At the MACE-MPA-0 (machine-learned potential) level, KAuCdS₂ (potassium gold cadmium sulfide) [P2/c] (remark: doubtful: it relaxed to a cell whose proportions differ from the given one's by over 8%) shows a volume of 28.0 Å³ per atom.
According to LDA, Rb₂SrSn₂Se₄ (rubidium strontium tin selenide) [C2/m] (remark: doubtful: it includes the strain energy of another functional's geometry) has a formation energy of -1.06 eV per atom.
At the PBEsol level, AsClF₄Fr₂O [I4mm] shows an electron effective mass of 0.94 electron masses.
At the PBEsol level, Hg₃Zn₄Se₇ (mercury zinc selenide) [R3] (remark: without LO-TO splitting) shows a highest zone-center phonon of 214 cm⁻¹.
At the PET-MAD-S 1.6+D3(BJ) (machine-learned potential) level, Bi4S3SeTe2 [R3m] shows a bulk modulus of 35 GPa.
At the r2SCAN level, Ta₄Nb₄MnFe intermetallic [Cmmm] (+0.8% uniaxial strain along [010]) (remark: doubtful) shows an energy relative to the unstrained cell of 1.000 meV/atom.
At the HSE06+BSE level, zinc chloride [I-42d] shows a binding energy of the lowest direct exciton of 0.811 eV, an energy of the lowest bright exciton of 4.937 eV and a refractive index at 589 nm with excitons of 1.856. Measurements on it find a refractive index of 1.713 (α, at 589 nm, higher of two principal indices).
At the r2SCAN level, B₂NP [P-4m2] (at 6 GPa) shows a lattice constant a of 2.877 Å, a lattice constant c of 4.106 Å, a density of 3.254 g/cm³, a mean distance to the nearest neighbour of 1.722 Å, a shortest distance from B to its first shell of neighbours of 1.672 Å and a longest distance from B to its first shell of neighbours of 1.874 Å.
According to PBEsol, C₅HfSi₂W₂ [P3m1] has a volume of 12.3 Å³ per atom.
At the HSE06 level, MoCo intermetallic [P4/mmm] shows a volume of 12.4 Å³ per atom.
At the vdW-DF-C09 level, Ga₂S₃SeTl₂ [Cm] (remark: doubtful: it includes the strain energy of another functional's geometry) shows a formation energy of -0.70 eV per atom.
According to r2SCANh, zincblende boron phosphide [F-43m] (+3% shear strain between [110] and [001]) has a calculated smallest direct gap of 3.830 eV, an energy relative to the unstrained cell of 6.630 meV/atom and a shear stress of 6.104 GPa. In the lab, BP (F-43m) shows a smallest direct gap of 4.25 eV (film, photo- and electroreflectance).
According to PBEsol, spinel CdIn2O4 [Fd-3m] (+1% uniaxial strain along [001], other dimensions held) has an energy relative to the unstrained cell of 0.776 meV/atom and a uniaxial stress, positive in tension of 1.786 GPa.
At the r2SCAN level, MoNi5 [Cmmm] (at 8 GPa) shows a density of states within about 0.2 eV of the Fermi level of 0.846 states/eV per atom.
According to HSE06, Ca₄S₇SeSn₂ [Pm] has a mean distance from S to its 5 nearest neighbours of 2.811 Å and a mean distance from Se to its 5 nearest neighbours of 2.952 Å.
According to HISS, KLiCu₂Br₄ (potassium lithium copper bromide) [I222] (-0.5% uniaxial strain along [010]) has a calculated band gap of 4.03 eV.
At the r2SCAN+D3(BJ) level, S₃SeVW [P3m1] shows a density of 6.183 g/cm³, a mean distance to the nearest neighbour of 2.397 Å, a lattice constant a of 3.200 Å, a lattice constant c of 12.41 Å and a mean distance from the V site to its 6 nearest neighbours of 2.406 Å.
At the PBEsol level, NaLiSn2F6 [R3] shows a formation energy of -2.47 eV per atom.
According to HSE06, B₂Ir₂LaN [Fmmm] has a volume of 12.6 Å³ per atom.
According to HSE06, MgPd3Co2 [P-3m1] (remark: without LO-TO splitting) has a highest zone-center phonon of 285 cm⁻¹.
At the HSE06 level, zinc silicon nitride [R3m] (at 2.5 GPa) shows a calculated band gap of 2.10 eV.
According to rSCAN, Cl₂HIRb₄ [Cmmm] (remark: doubtful: it includes the strain energy of another functional's geometry) has an energy of mixing from Rb4HCl3 and Rb4HI3 in the Cmmm structure of 2.694 meV/atom.
At the PET-OMAD-S (machine-learned potential) level, AuAgSn₄ intermetallic [P2/m] shows a formation energy of -0.08 eV per atom.
According to PET-MAD-S 1.6 (machine-learned potential), CdMgSSe [P4/mmm] (remark: without LO-TO splitting) has a highest zone-center phonon of 236 cm⁻¹.
According to PBEsol+SOC, Ba₂AuAs (barium gold arsenide) [R3m] (remark: doubtful: it includes the strain energy of another functional's geometry) has a formation energy of -0.81 eV per atom.
At the r2SCAN level, TaRuZnNi intermetallic [Pmmm] shows a formation energy of -0.24 eV per atom.
At the MS2 level, CuPt-ordered GaAlAs2 [R3m] (at 0.5 GPa) shows a volume of 22.8 Å³ per atom.
According to r2SCAN, AsPZn [Cm] has a density of states within about 0.2 eV of the Fermi level of 0.325 states/eV per atom and a mean Fermi velocity of 8.776 10⁵ m/s.
According to r2SCAN, SrAuIn₂Ge (strontium gold indium germanide) [I4mm] (+0.5% uniaxial strain along [110]) has a lowest optical phonon at the zone centre (negative if imaginary) of 51.85 cm⁻¹.
At the PBEsol level, CsInS₂ (cesium indium sulfide) [C2/c] shows a volume of 34.2 Å³ per atom.
At the PBEsol level, Mg₆SSeTe₄ [C2/m] shows a bulk modulus of 55 GPa.
According to HSE06, BaAg₂SnS₄ (barium silver tin sulfide) [I222] (-2.4% uniaxial strain along [010]) has a longest distance from Sn to its first shell of neighbours of 2.394 Å and a mean transverse strain of 0.770 %.